ordered AlP$_{0.2}$Sb$_{0.8}$ (R3m) (under biaxial strain of +1.5% in the (0001) plane) was studied in hybrid DFT (HSE06), where its lattice constant a equals 4.328 Å, its lattice constant c equals 51.93 Å, its density equals 3.861 g/cm³, its mean distance to the nearest neighbour equals 2.594 Å, its shortest distance from Al to its first shell of neighbours equals 2.375 Å and its longest distance from Al to its first shell of neighbours equals 2.668 Å.
Within DFT (PBEsol), Zn$_{2}$SiSe$_{4}$ (Fd$\bar{3}$m) (at the lattice parameters of Ni$_{2}$SiSe$_{4}$) is found to have a bulk modulus of 126 GPa.
ordered Ba$_{0.25}$Sr$_{0.5}$Ca$_{0.25}$MgCoSn$_{2}$ (I4/mmm) (at the lattice parameters of BaSr$_{2}$CaMg$_{4}$Co$_{4}$Ga$_{8}$) was studied in hybrid DFT (HSE06), where its density of states within about 0.4 eV of the Fermi level equals 0.326 states/eV per atom.
Within hybrid DFT (HSE06), Sn$_{4}$CdPbS$_{6}$ (P2/m) (external pressure of 4 GPa) is found to have a calculated band gap of 0.0 eV.
Within TM, NbTe3 (P21/m) is found to have a density of states within about 0.4 eV of the Fermi level of 0.521 states/eV per atom.
Within PET-OMAD-S (machine-learned potential), ordered Cd$_{0.2}$Hg$_{0.4}$Zn$_{0.4}$S (C222$_{1}$) is found to have a shear modulus (Hill average) of 21.26 GPa, a Young's modulus (Hill average) of 57.52 GPa, a Poisson's ratio (Hill average) of 0.353, a longitudinal speed of sound in a polycrystal of 3.972 km/s, a transverse speed of sound in a polycrystal of 1.895 km/s and an elastic Debye temperature of 224.6 K.
Ti$_{3}$Y$_{5}$N$_{8}$ (R$\bar{3}$m) (C2/m site ordering, fraction of unlike pairs = 50%) was studied in DFT (LDA) (remark: doubtful: it includes the strain energy of another functional's geometry), where its formation energy equals -2.0 eV per atom.
ordered In$_{0.6}$Ga$_{0.4}$As$_{0.2}$Sb$_{0.8}$ (R3m) was studied in DFT (r2SCAN), where its volume equals 31 Å³ per atom.
Co$_{7}$Li$_{4}$O$_{16}$ (P2$_{1}$) was studied in PBEsol+U, where its largest spin moment on one atom equals 2.592 μB.
Within DFT (PBEsol), ordered ScIn$_{0.8}$Ga$_{0.2}$ (P4/mmm) is found to have a volume of 21 Å³ per atom.
Within hybrid DFT (HSE06), nickel monosilicide (Pmmn) (+3.6% [100]/[001] shear strain) is found to have a density of states within about 0.2 eV of the Fermi level of 0.188 states/eV per atom and a mean Fermi velocity of 8.323 10⁵ m/s.
Within hybrid DFT (HSE06), tetragonal silicon disulfide (I$\bar{4}$2d) (external pressure of 1.5 GPa) is found to have a volume of 21 Å³ per atom. In experiments on SiS2 (I-42d) at ambient pressure, the volume is 21.34 Å³/atom (diffraction).
Within DFT (r2SCAN), Ag$_{5}$ScAs (P4/mmm) (under biaxial strain of +1% in the (001) plane) is found to have a lattice constant a of 4.321 Å, a lattice constant c of 7.267 Å, a density of 8.068 g/cm³, a mean distance to the nearest neighbour of 2.779 Å, a shortest distance from Sc to its first shell of neighbours of 2.935 Å and a longest distance from Sc to its first shell of neighbours of 3.055 Å.
Within vdW-DF2, Ag$_{3}$LaSb$_{2}$ (P$\bar{3}$m1) (+2.25% [1$\bar{1}$00]/[11$\bar{2}$0] shear strain) is found to have an energy relative to the unstrained cell of 1.181 meV/atom and a shear stress of 0.591 GPa.
Within DFT (r2SCAN), Pd$_{5}$P (C2/m) (at the lattice parameters of Pd$_{5}$As) is found to have a density of states within about 0.4 eV of the Fermi level of 0.573 states/eV per atom.
ordered Zr$_{1.5}$Ti$_{0.5}$CSn (P3m1) (uniaxially strained by +3.6% along [11$\bar{2}$0]) was studied in DFT (r2SCAN), where its lattice constant a equals 3.338 Å, its lattice constant c equals 14.30 Å, its density equals 6.870 g/cm³, its mean distance to the nearest neighbour equals 2.441 Å, its shortest distance from Ti to its first shell of neighbours equals 2.163 Å and its longest distance from Ti to its first shell of neighbours equals 2.234 Å.